Simulation summary

Calculations on YAlO3 (space group Pnma) with a calculation of Ce³⁺'s light (PBEsol ΔSCF and a learned potential's force constants) yield a width of each of Ce³⁺'s two emission bands at 300 K of 310 meV. Calculations on Ba₂CdB₆O₁₂ (space group R3̄, No. 148) with a calculation of Ce³⁺'s light (PBEsol ΔSCF and a learned potential's force constants) yield a width of each of Ce³⁺'s two emission bands at 300 K of 217 meV. Calculations on KCaI₃ (space group Cmcm, No. 63) with a calculation of Ce³⁺'s light (r2SCAN+U ΔSCF and a learned potential's force constants) yield a width of each of Ce³⁺'s two emission bands at 300 K of 122 meV. Calculations on BaGe4O9 (space group P321) with a calculation of Ce³⁺'s light (PBEsol ΔSCF and a learned potential's force constants) yield a width of each of Ce³⁺'s two emission bands at 300 K of 165 meV.